Computed values

At the OFR2 level, CuIr2Ta (I4/mmm, tetragonal) (+1.6% biaxial strain in the (001) plane, other dimensions held) shows a calculated band gap of 0.00 eV. At the DFT-HSE06 level, Ca2GeSe4 (Ama2, orthorhombic) shows a calculated band gap of 2.60 eV. At the SCAN level, ordered MoSSe0.5Te0.5 (P3m1, trigonal) shows a calculated band gap of 0.00 eV. According to DFT-r2SCAN, CMgN2 (R-3m, rhombohedral) (-0.8% uniaxial strain along [11-20]) has a calculated band gap of 4.19 eV. At the DFT (LDA) level, ordered Rb0.5Na2.5P (P3m1, trigonal) shows a calculated band gap of 0.00 eV. At the MN12-SX level, CdO3Zn2 (Immm, orthorhombic) shows a calculated band gap of 1.81 eV. According to HISS, C3Ga4 (R-3m, rhombohedral) has a calculated band gap of 1.53 eV. At the DFT (LDA) level, Cu4Ru (I4/mmm, tetragonal) shows a calculated band gap of 0.00 eV. According to optB88-vdW, CuSrZn (P4/nmm, tetragonal) has a calculated band gap of 0.00 eV. At the HISS level, In2PSb (P3m1) shows a calculated band gap of 0.24 eV. At the DFT-HSE06 level, C2MoN2Nb3 (P4/mmm, tetragonal) shows a calculated band gap of 0.00 eV. At the DFT-PBEsol level, ordered In0.5Al0.5Sb (Cmmm, orthorhombic) shows a calculated band gap of 0.00 eV. According to HISS, TiNbZn (Imm2) has a calculated band gap of 0.00 eV. At the B3LYP level, Al2SiSe (I-42d) shows a calculated band gap of 2.43 eV. At the DFT-PBEsol level, BaCuAl2 (R-3m) shows a calculated band gap of 0.00 eV. According to TM, HfRuY4 (P4/mmm, tetragonal) has a calculated band gap of 0.00 eV. At the rev-vdW-DF2 level, RbAu5 (P6/mmm) shows a calculated band gap of 0.00 eV. At the r2SCAN+rVV10 level, Ge2Pb3Si3 (Pmm2, orthorhombic) shows a calculated band gap of 0.00 eV. According to evGW@r2SCAN, SSeSn (P2_1/m, monoclinic) has a calculated band gap of 1.84 eV. In the lab, SSeSn (alloy, P-3m1) shows a band gap of 1.59 eV (nanostructure, diffuse reflectance). According to HSE06+D3(BJ), ordered Ga0.875Al0.125S (P3m1, trigonal) (+1% uniaxial strain along [11-20]) has a calculated band gap of 1.91 eV. According to DFT-HSE06, AuV8 (I4/mmm, tetragonal) (-1% biaxial strain in the (001) plane) has a calculated band gap of 0.00 eV. According to DFT-HSE06, Br4Cs2InK (P2/m, monoclinic) (at 6 GPa) has a calculated band gap of 3.07 eV. According to DFT-HSE06, O2Si (P1, triclinic) has a calculated band gap of 7.52 eV. When O2Si (hexagonal, P3121) is measured, the band gap is 8.9 eV (direct). At the DFT-PBEsol level, AlCdPS (R3m, rhombohedral) shows a calculated band gap of 1.78 eV. At the DFT-HSE06 level, PdAl3 (P21/m) shows a calculated band gap of 0.00 eV. According to HSEsol+SOC, GaSbV6 (Pm-3, cubic) (on the lattice of V6SnSb) has a calculated band gap of 0.00 eV. At the vdW-DF2 level, ordered Sn0.6Si0.3Ge0.1 (R3m, rhombohedral) shows a calculated band gap of 0.00 eV. According to HISS+SOC, ordered In0.5Ga0.25Al0.25P (Amm2, orthorhombic) has a calculated band gap of 2.29 eV. Experimentally, In0.5Ga0.25Al0.25P (alloy, F-43m) has a band gap of 2.25 eV (disordered alloy, at direct-indirect crossover composition). According to r2SCAN+SOC, Cd5HgSSe5 (R3, rhombohedral) has a calculated band gap of 0.74 eV. At the DFT-r2SCAN level, Li2BeGeSe4 (I-4) (on the lattice of Li2BeSiSe4) shows a calculated band gap of 2.25 eV. At the r2SCAN+SOC level, Al3CuSb2Te2 (P-4m2, tetragonal) shows a calculated band gap of 1.05 eV. At the revPBE0 level, La2RbSe4Tl (P-6m2, hexagonal) shows a calculated band gap of 3.36 eV.